GeBi$_{2}$Se$_{4}$ in R3m, isolated sheet, 1 layer thick by HSE => calculated band gap 0.38 eV
HfPt$_{2}$S$_{3}$Se$_{3}$ in Cm, isolated sheet, number of layers: 2 by HSE03 => calculated band gap 1.05 eV
Fe$_{3}$PtNi$_{2}$, thin (110)-oriented layer, ≈7-Å-thick layer with the outermost Fe substituted by Mn, indices in the ordered crystal's lattice basis by HISS => calculated band gap 0.00 eV
Au4Cu5Zn in C2/m by GGA-PBEsol => volume 13.9 Å³ per atom
UPt$_{2}$Si$_{2}$ in Fmmm, point defect $\mathrm{Lu_{U}}$, on 1 of 6 sublattice sites by MACE-MPA-0 (machine-learned potential) (remark: doubtful) => substitution energy -1.26 eV
ZrTaNb$_{4}$N$_{6}$ in P3m1, neutral point defect $\mathrm{V_{Nb}}$ (site 3 of 4), periodic cell with 48 atoms by r²SCAN => density of states within about 0.4 eV of the Fermi level 0.281 states/eV per atom
NiCu$_{6}$Al in P4/mmm, point defect $\mathrm{Au_{Cu}}$ (next to 2 Al, 8 Cu and 2 Ni), on 1 of 24 sublattice sites by WC => density of states within about 0.4 eV of the Fermi level 0.381 states/eV per atom
FeCo2Pt in P4mm, (110) surface, 3.7 Å film by HSE (remark: doubtful: it includes the strain energy of another functional's geometry) => surface energy 1.89 J/m²
BiSbSe3 in Pmn21, neutral Se vacancy (site 3 of 6), 40-atom cell, from the pure elements by r²SCAN+D3(BJ) => formation energy 1.78 eV
Ac$_{2}$O$_{3}$ in P$\bar{3}$m1, point defect $\mathrm{S_{O}}$ (6-fold site), on 1 of 27 sublattice sites by HSE => substitution energy 1.86 eV
MgCd$_{5}$Se$_{4}$Te$_{2}$ in P3m1, point defect $\mathrm{Cl_{Se}}$ (site 3 of 4), on 1 of 12 sublattice sites by r²SCAN => lattice constant a 4.452 Å, lattice constant c 21.60 Å, mean distance from the doped site to its 4 nearest neighbours 2.840 Å, change in volume per atom 1.203 %
In3PAs2 in P63mc by HSE => calculated widest gap near the Fermi level 0.703 eV, calculated gap between filled and empty levels 0.703 eV [measured: In3PAs2 (alloy, F-43m): band gap 0.7 eV (0 K, transmission edge and photoluminescence)]
MoRh$_{4}$ in I4/m, (110) surface plane, film thickness 8.5 Å by rev-vdW-DF2 => work function 4.82 eV
AuAg$_{3}$ in I4/mmm, point defect $\mathrm{Hg_{Au}}$, on 1 of 8 sublattice sites by r²SCAN => density of states within about 0.4 eV of the Fermi level 0.256 states/eV per atom
NiCu2Sn4 in C2/m, (001) surface, 5.1 Å film by r²SCAN => mean distance to the nearest neighbour 2.592 Å, distance between the film's outermost nuclei 2.972 Å, shortest distance between two atoms 2.591 Å
PtAuGa2 in P-3m1 by PBEsol+SOC => density of states within about 0.4 eV of the Fermi level 0.385 states/eV per atom